Computed values

formula  symmetry  case  functional  remark  formation energy from the elements [eV per atom]  experimental value
Mo2ReS5Se  -  sheet  PBE  -  -0.64  -
GdFe2BC  #63  -  PBE+U  -  -0.23  -
Ge3SiO8  #65  -  PBEsol  -  -2.03  -
TiSi2O6  #5  -  PBE  doubtful: it includes the strain energy of another functional's geometry  -2.78  -
Li3Mn2Zn3  P4mm  -  PBE  -  0.10  -
SiGeP2O  #4  -  r²SCAN  -  -0.65  -
TiTaMo2  #123  -  PBE  -  -0.10  -
YSc2InN4  #66  -  PW91  doubtful: it includes the strain energy of another functional's geometry  -1.55  -
Al4P3N  #215  -  LDA  -  -0.74  -
RbMnNiF6  #74  -  PBE+U  -  -2.74  -
Ag4Br3Cl  #221  -  PET-OMAD-S (machine-learned potential)  -  -0.38  -
willemite-II Si3N4  -  -  PBE  doubtful: it includes the strain energy of another functional's geometry  -0.90  Si3N4 (P63): formation enthalpy -828 kJ/mol, or -1.226 eV/atom (powder, 298.15 K, fluorine combustion calorimetry)